Cs3Mo5S10Br3 (Pmn21) by r2SCAN+rVV10 => mass density 4.16 g/cm^3, formation energy with respect to competing phases 47 meV per atom, cohesive energy of the solid 4.47 eV atom⁻¹
orthorhombic potassium silver oxide KAgO (Cmcm, #63) by r²SCAN => mass density 3.67 g/cm^3, cohesive energy of the solid 3.01 eV atom⁻¹ [measured: KAgO (tetragonal, I-4): density = 4.04 g/cm³ (X-ray density)]
cubic Fe-Tc-Ga compound Fe2TcGa (Fm-3m, #225) by r²SCAN => maximum local moment m_max 2.75 μB, saturation magnetization 0.00 T, magnitude of the spin polarisation P at the Fermi energy 0.0 %, energy gain of the FM state over the most stable alternative spin configuration -213 meV per magnetic atom
orthorhombic Co2AsO6 (Pnn2, #34) by r2SCAN+U => mass density 5.85 g/cm^3
cubic lithium nitride Li3N (Pm-3m, #221) by r²SCAN => ΔH_f -0.4 eV atom⁻¹ [measured: Li3N (P6/mmm): formation enthalpy = -164.6 kJ/mol (298 K)]
trigonal mercury palladium titanium selenide Hg2Pd3TiSe6 (P-3m1, #164) by r²SCAN => mean atomic volume 21 Å³ per atom
orthorhombic nickel manganese sulfide NiMnS2 (Pna2_1, #33) by r2SCAN+rVV10 => net magnetic moment μ 0.8 μ_B/atom
monoclinic BaCuSi2P3 (P2_1/m, #11) by r²SCAN => mass density 3.80 g/cm^3, formation energy with respect to competing phases 9 meV per atom, cohesive energy of the solid 4.22 eV atom⁻¹
Li3Fe(O2)3 (R-3) by r2SCAN+U => mass density 2.78 g/cm^3, formation energy with respect to competing phases 187 meV per atom
elpasolite K2NaRhF6 (Fm-3m) by GGA-PBE => mean atomic volume 15 Å³ per atom [measured: volume = 14.62 Å³/atom (diffraction)]
orthorhombic cesium lutetium silver carbide Cs2LuAgC6 (Imm2, #44) by r²SCAN => mean atomic volume 31 Å³ per atom
Ti2ZnN MAX phase, compare: structure by RPBE against the same structure => ΔE (RPBE) relative to the lower-lying structure in the trial report 22 meV per atom
orthorhombic Au3I2Cl (Cmme, #67) by rev-vdW-DF2 => net magnetic moment μ 0.0 μ_B/atom
cubic Pt-Be compound PtBe (P2_13, #198) by GGA-PBE => mean atomic volume 12 Å³ per atom
RbScSe2 (C2/c) by r2SCAN+rVV10 => calculated E_g 2.6 eV
tetragonal cobalt chloride CoCl2 (P4_2/nmc, #137) by r²SCAN => mass density 2.93 g/cm^3, cohesive energy of the solid 3.43 eV atom⁻¹ [measured: CoCl2 (R-3m): density = 3.4 g/cm³ (298 K), cohesive energy = 3.47 eV per atom]
tetragonal sodium barium bismuth oxide NaBa4Bi3O11 (I4mm, #107) by r²SCAN => ΔH_f -2.0 eV atom⁻¹
nordenskiöldine (CaSn(BO3)2) by HSE => ΔH_f -2.5 eV atom⁻¹
trigonal YFeSbO6 (P312, #149) by r2SCAN+U => calculated E_g 0.6 eV
L-SbOF (Pnma, #62) by r2SCAN+rVV10 => net magnetic moment μ 0.0 μ_B/atom
triclinic GaPO4 (P-1, #2) by GGA-PBE => ΔH_f -2.1 eV atom⁻¹ [measured: GaPO4 (trigonal, P3121): formation enthalpy = -1413 kJ/mol]
rhombohedral AgSiBO4 (R-3m, #166), pair: B Si by a learned potential, in random cells that it relaxed and DFT didn't => energy of atomic ordering from a machine-learning force field (MLFF) 76 meV per atom
rhombohedral rubidium chromium oxide RbCrO2 (R-3m, #166) by r2SCAN+rVV10 => ΔH_f -2.1 eV atom⁻¹
tetragonal niobium cobalt germanide NbCoGe (P4/nmm, #129) by r²SCAN => ΔH_f -0.4 eV atom⁻¹
trigonal titanium platinum zinc antimonide Ti3Pt3ZnSb2 (P3m1, #156), compare: mixture by PBE against the same mixture => PBE energy relative to the mixture of competing phases 37 meV per atom
monoclinic InGaCm2O6 (P2_1/c, #14) by r²SCAN => maximum local moment m_max 6.38 μB, saturation magnetization 0.00 T, energy gain of the FM state over the most stable alternative spin configuration -9 meV per magnetic atom
tetragonal cadmium tin arsenide CdSnAs2 (P-4m2, #115) by r²SCAN => modulus of elasticity in shear 25 GPa, elastic modulus 66 GPa [measured: CdSnAs2 (I-42d): Young's modulus = 75.3 GPa]
rhombohedral cobalt manganese niobium oxide CoMn2NbO6 (R3, #146) by r²SCAN => maximum local moment m_max 3.89 μB, saturation magnetization 0.65 T, energy gain of the FM state over the most stable alternative spin configuration -95 meV per magnetic atom
tetragonal BaGe2P2 (P4_2mc, #105) by GGA-PBE => ΔH_f -0.5 eV atom⁻¹
tetragonal iron rhodium nitride Fe7RhN (P4_2/mmc, #131) by r²SCAN => mass density 8.05 g/cm^3, formation energy with respect to competing phases 29 meV per atom, cohesive energy of the solid 4.85 eV atom⁻¹, total DOS at the Fermi energy 0.41 per eV per atom
rhombohedral sodium molybdenum sulfide NaMo4S8 (R3m, #160) by r²SCAN => calculated E_g 0.0 eV
tetragonal Mg-Zr-Nb compound MgZr4Nb5 (P4/mmm, #123) by r²SCAN => mass density 6.90 g/cm^3, cohesive energy of the solid 5.62 eV atom⁻¹, total DOS at the Fermi energy 1.33 per eV per atom